- NiAs-type titanium arsenide (space group P6₃/mmc): PET-OMAD-S (machine-learned potential) volume 17.0 Å^3/atom
- CrB-type calcium monosilicide: MACE-MPA-0 (machine-learned potential) volume 23.6 Å^3/atom [expt.: volume 24.22 Å³/atom (diffraction)]
- TiAl3-type NbGa₃: DFT (r2SCAN) volume 15.7 Å^3/atom [expt.: volume 15.69 Å³/atom (diffraction)]
- ordered NiGe₀.₅Si₀.₅ (space group Pmm2): DFT (r2SCAN) volume 12.1 Å^3/atom
- Al3PAs2 (space group P3m1), +2% biaxial strain in the (10-10) plane: PET-OMat-S+D3(BJ) (machine-learned potential) volume 22.5 Å^3/atom
- YBi₂O₄I (space group P4/mmm): DFT-PBEsol volume 18.0 Å^3/atom [expt.: volume 18.14 Å³/atom (diffraction)]
- B33 TiNi (space group Cmcm): EAM (force field) (remark: doubtful: it relaxed to a cell whose proportions differ from the given one's by over 8%) volume 14.2 Å^3/atom [expt.: TiNi (P21/m): volume 13.68 Å³/atom (diffraction)]
- MAX-phase Ti₂CGe, at 9 GPa: DFT (LDA) volume 12.1 Å^3/atom